Q: What does HSE give for CdSnS2 (space group P63mc)?
A: The lattice parameter a is 4.040 Å, the lattice constant c is 15.12 Å, the density is 4.589 g/cc, the mean NN distance is 2.593 Å and the minimum interatomic distance is 2.522 Å.

Q: What does r²SCAN give for an In<sub>Al</sub> center (site 1 of 3) in Al<sub>3</sub>B<sub>3</sub>P<sub>4</sub>As<sub>2</sub> (space group Cm, #8) (1 in every 6 substituted)?
A: The lattice parameter a is 19.14 Å, the unit cell dimension b is 3.597 Å, the lattice constant c is 6.269 Å, the ⟨d<sub>NN</sub>⟩ (dopant site, 4-fold coordination) is 2.473 Å and the volume change per atom is 1.965 %.

Q: What does r²SCAN give for S substituting for Te in Y8GeTe3Se3 (space group R-3m) (1 in 6)?
A: The lattice parameter a is 8.282 Å, the lattice constant c is 20.63 Å, the ⟨d<sub>NN</sub>⟩ (dopant site, 6-fold coordination) is 2.834 Å and the volume change per atom is -2.347 %.

Task: estimate the r²SCAN result for scandium rhodium nickel boride (ScRh<sub>2</sub>NiB) (space group P4/mmm, #123).
Answer: lattice parameter a 4.099 Å and lattice constant c 3.857 Å

Task: estimate the r²SCAN result for ordered MgSn<sub>0.5</sub>Si<sub>0.5</sub>P<sub>2</sub> (space group I-4, #82).
Answer: lattice parameter a 5.800 Å and lattice constant c 10.89 Å

Q: What does r²SCAN give for Co3NiCu4 (space group P3m1)?
A: The lattice parameter a is 2.483 Å and the lattice constant c is 16.75 Å.

Q: What does HSE give for Zr<sub>3</sub>GeO<sub>8</sub> (space group I-42m, #121)?
A: The lattice parameter a is 5.000 Å and the lattice constant c is 10.45 Å.
Measurements on it find a = 5.005, c = 10.452 Å (diffraction).

Q: What does r²SCAN give for Ga substituting for Si (next to 1 Mo, 5 Si, 2 V and 2 W) in V2WMoSi8 (space group P2/m) (1 in 16)?
A: The lattice parameter a is 6.331 Å, the unit cell dimension b is 3.171 Å, the lattice constant c is 8.454 Å, the ⟨d<sub>NN</sub>⟩ (dopant site, 10-fold coordination) is 2.631 Å and the volume change per atom is 0.929 %.

Q: What does r²SCAN give for tantalum cobalt germanide (TaCo<sub>6</sub>Ge<sub>6</sub>) (space group P6/mmm, #191)?
A: The lattice parameter a is 4.972 Å, the lattice constant c is 7.659 Å, the density is 9.826 g/cc, the mean NN distance is 2.424 Å and the minimum interatomic distance is 2.387 Å.

Task: estimate the r²SCAN result for a Sn<sub>Sb</sub> center in Ba<sub>3</sub>SbO<sub>6</sub> (space group R-3, #148) (1 in every 4 substituted).
Answer: lattice parameter a 6.400 Å, lattice constant c 14.88 Å, ⟨d<sub>NN</sub>⟩ (dopant site, 6-fold coordination) 2.062 Å and volume change per atom 0.486 %

Task: estimate the GGA-PBEsol result for a Bi<sub>Te</sub> center in Ag<sub>2</sub>SnSTe<sub>2</sub> (space group Cm, #8) (1 in every 12 substituted).
Answer: lattice parameter a 7.453 Å, unit cell dimension b 13.21 Å, lattice constant c 7.091 Å, ⟨d<sub>NN</sub>⟩ (dopant site, 4-fold coordination) 2.824 Å and volume change per atom -0.016 %

Q: What does r²SCAN give for P substituting for Si (site 8 of 10) in SnGeSi10 (space group Pmm2) (1 in 20)?
A: The lattice parameter a is 3.935 Å, the unit cell dimension b is 3.902 Å, the lattice constant c is 16.62 Å, the ⟨d<sub>NN</sub>⟩ (dopant site, 4-fold coordination) is 2.457 Å and the volume change per atom is -0.650 %.